First-principles data

Ba2 Br3 Cl4 Cs4 I1 in Amm2 / DFT (r2SCAN) / CBM effective mass: 0.41 m_e
Cu1 Pt2 W1(110) in P4/mmm, 3.9 Å film / EAM (force field) / γ_surf: 2.32 J/m²
N1 Ta1 W1(10-10) in P31m, 9.0 Å film / optB88-vdW (remark: doubtful: it includes the strain energy of another functional's geometry) / γ_surf: 2.72 J/m²
Cr1 Cu2 Ga1 O4 in C2/m, substitutional nickel impurity at the copper site, 1 in 8 / hybrid DFT (HSE06) (remark: doubtful) / calculated width of the largest electronic gap close to EF: 1.878 eV [experiment: CuGa0.5Cr0.5O2 (alloy, rhombohedral delafossite, R-3m): band gap 2.79 eV (film, 300 K, UV-Vis transmittance)]
Cu8 Pd1, (100) surface slab, about 12 Å thick ({110} on the underlying cubic axes), with Au for the outermost Cu / MS-PBEl / work function: 4.89 eV
Mn3 Te8 V1, substitutional gallium impurity at the manganese site in a sheet, 1 in 9 / DFT (r2SCAN) / work function: 5.08 eV
Hf2 In1 N1 in R3m, neutral hafnium-on-indium antisite, 28-atom cell / r2SCAN+D3(BJ)-ATM / density of states within about 0.4 eV of the Fermi energy: 0.400 states/eV per atom
Al3 Co1 Sc2 in P6₃/mmc, substitutional nickel impurity at the cobalt site, 16.7% Ni / DFT (LDA) / density of states within about 0.4 eV of the Fermi energy: 0.798 states/eV per atom
Pb6 S1 Se1 Te4 in Cm / MACE-MPA-0 (machine-learned potential) / average volume per atom: 33.1 Å³ per atom
Al1 Fe1(001) in Imma, 16.3 Å film / PBEsol+DMFT / calculated band gap: 0.00 eV [experiment: bulk Al1 Fe1 (Pm-3m): band gap 0 eV (metallic, no gap)]
Gd2Co7-type Y₂Ni₇ / DFT (PBEsol) / total magnetic moment per atom: 0.13 Bohr magnetons per atom [experiment: saturation moment per atom 0.06244 μB (3-layer polytype, polycrystal, 5 K, magnetisation to 9 T)]
As4 P1 Se3 Y8 in R-3m, neutral arsenic-on-selenium antisite, 32-atom cell / DFT (r2SCAN) / density of states within about 0.4 eV of the Fermi energy: 0.253 states/eV per atom